First-principles data

formula; space group; system; theory; remark; result; experimental value
Sn3GeTe4Se4; -; sheet; PBEsol; -; electronic DOS in a window of about ±0.4 eV centered on the Fermi energy 0.447 states/eV per atom; -
Mo3GeSi5; Fmm2; As substituting for Si (next to 3 Ge, 5 Mo and 2 Si), 1 in 15; PET-OMAD-S (machine-learned potential); -; ΔE_sub 0.86 eV; -
shandite-type Ni3Sn2S2; -; titanium substituting for tin (Ti(Sn)) (8-fold site), 1 in 8; PET-OMat-S (machine-learned potential); -; ΔE_sub 0.04 eV; -
TiGeSi; C2/c, No. 15; (001)-oriented surface, 10.9 Å film; LDA; -; electronic DOS in a window of about ±0.2 eV centered on the Fermi energy 0.700 states/eV per atom; -
intermetallic Nb3Mo4; C2/m, No. 12; (100)-oriented surface, 10.1 Å film; PBEsol; -; electronic DOS in a window of about ±0.2 eV centered on the Fermi energy 1.032 states/eV per atom; -
europium oxide (EuO); -; (110) film, about 9 Å thick, with Y for the outermost Eu; PBEsol; -; net spin moment 2.22 μ_B/atom; -
LiBaH3; Pm-3m; -; LDA; -; "orientationally averaged electronic relative permittivity ε_r,∞ 5.453; polarization-averaged long-wavelength refractive index 2.335; birefringence (n_e − n_o) 0.000"; -
InGa2N3; P3m1; neutral In vacancy (site 1 of 2), 36-atom cell; PBE+D3(BJ); doubtful: the moment doesn't fit the electron count, so bands are partly filled on this k-mesh; "M_tot per cell 2.75 Bohr magnetons; maximum local spin moment 0.846 Bohr magnetons"; -
RuAl2Co; Fm-3m; (110) surface, 8.2 Å film; PBEsol; -; electronic DOS in a window of about ±0.2 eV centered on the Fermi energy 0.890 states/eV per atom; -
cubic KNbO3; -; -; PBE; -; V/N 13.0 A^3/atom; KNbO3 (P4mm): volume = 12.98 Å³/atom (diffraction)
titanium ruthenium oxide (TiRu3O8); Immm, No. 71; -; PBEsol; -; V/N 10.4 A^3/atom; -
zirconium molybdenum carbide (Zr3MoC4); C2/m, No. 12; (010)-oriented surface, 6.5 Å film; r2SCAN+rVV10; doubtful: it includes the strain energy of another functional's geometry; γ_surf 3.20 J m-2; -
GeSn2N4; P21/m, No. 11; (010)-oriented surface, 6.6 Å film; PBEsol; -; E_vac − E_CBM 5.48 eV; -
hafnium titanium silicide (HfTi3Si8); Amm2, No. 38; neutral titanium vacancy defect (Vac(Ti)) (site 2 of 2), 36-atom cell, from the pure elements; PBEsol; -; formation energy E_f 2.98 eV; -
tin silicide (SnSi3); P3m1, No. 156; neutral silicon antisite on the tin site (Si(Sn)), 36-atom cell; PBE; -; "mean radial displacement of the defect's first coordination shell (positive outward) -0.178 angstrom; maximum atomic displacement in the host lattice 0.187 angstrom"; -
tantalum niobium nitride (Ta5NbN3); Cm, No. 8; oxygen substituting for nitrogen (O(N)) (site 2 of 2), 1 in 9; PBE; -; "lattice parameter a 5.303 angstrom; lattice parameter b 9.215 angstrom; unit-cell edge length c 4.982 angstrom; avg. dopant–NN distance (6 neighbors) 2.183 angstrom; change in average atomic volume 0.201 %"; -